Net moment: theory against experiment

UCu2Ge2 (I4/mmm). Calculations give 0.501 μB/atom with PBEsol, 0.545 μB/atom with HSE06, 0.522 μB/atom with r²SCAN+SOC, 0.498 μB/atom with optB86b-vdW, 0.528 μB/atom with PBE, 0.489 μB/atom with LDA, 0.561 μB/atom with HSE12 and 0 μB/atom with r2SCAN. Measurements give 0.348 μB (saturation moment per atom, single crystal, 2 K, SQUID magnetometry) and 0.176 μB (saturation moment per atom).

orthorhombic MnCoGe. Calculations give 1.198 μB/atom with PBEsol, 1.225 μB/atom with N12, 1.243 μB/atom with PBE, 1.345 μB/atom with HSE06, 1.182 μB/atom with LDA, 1.309 μB/atom with v2-sregTM, 1.334 μB/atom with r²SCAN+rVV10 and 1.335 μB/atom with r2SCAN. Experiment gives 1.287 μB (saturation moment per atom, orthorhombic TiNiSi-type, literature measurement), 1.38 μB (saturation moment per atom, TiNiSi type) and 1.387 μB (saturation moment per atom, polycrystal, 5 K, SQUID magnetometry).

skutterudite EuRu4Sb12. Calculations give 0.378 μB/atom with PBE, 0.379 μB/atom with RPBE, 0.412 μB/atom with PBE0, 0.368 μB/atom with r²SCAN+rVV10, 0.412 μB/atom with B3LYP, 0.379 μB/atom with LDA, 0.378 μB/atom with r²SCAN+D3 and 0.379 μB/atom with PBEsol. Measurements give 0.429 μB (saturation moment per atom, filled skutterudite, single crystal, printed per Eu), 0.4294 μB (saturation moment per atom, 1.8 K, magnetisation) and 0.365 μB (saturation moment per atom, filled skutterudite, polycrystal, 2.1 K, saturated above 1 T).

DyMn2Si2 (I4/mmm). Calculations give 0.967 μB/atom with WC, 1.708 μB/atom with TM, 1.64 μB/atom with PBEsol, 1.812 μB/atom with r2SCAN, 1.602 μB/atom with AM05+U, 1.533 μB/atom with LDA+U, 1.625 μB/atom with PBEsol+SOC and 2.575 μB/atom with HSE06. In the lab it is 1.31 μB (saturation moment per atom, ThCr2Si2 type, powder, 4.2 K, at 20 kOe, Faraday method).

ilmenite-type Mn2FeSbO6 (R-3). Calculations give 0 μB/atom with r²SCAN+U. Measurements give 0.435 μB (saturation moment per atom, ilmenite-type, Fe/Sb disordered, ceramic, 10 K, SQUID magnetometry).

cubic Laves phase GdAl2. Calculations give 2.467 μB/atom with PBE, 2.46 μB/atom with HSE06, 2.47 μB/atom with r²SCANh, 2.463 μB/atom with PBEsol, 2.467 μB/atom with PBE+D3, 2.45 μB/atom with AM05, 2.45 μB/atom with optB88-vdW and 2.447 μB/atom with LDA. In the lab it is 2.277 μB (saturation moment per atom, pendulum magnetometer).

filled skutterudite UFe4P12. Calculations give 0.118 μB/atom with r2SCAN. In the lab it is 0.0765 μB (saturation moment per atom, filled skutterudite, single crystal, 1.3 K, in fields above 10 T, pulsed-field magnetization).

fergusonite GdTaO4 (C2/c). Calculations give 1.167 μB/atom with PBEsol, 1.167 μB/atom with HLE17, 1.167 μB/atom with TASK, 1.167 μB/atom with HSE06, 0 μB/atom with r2SCAN, 1.167 μB/atom with EV93, 1.167 μB/atom with HSE12 and 1.167 μB/atom with HSEsol. Experiment gives 1.147 μB (saturation moment per atom, powder, saturating magnetisation at 2 K and 9 T).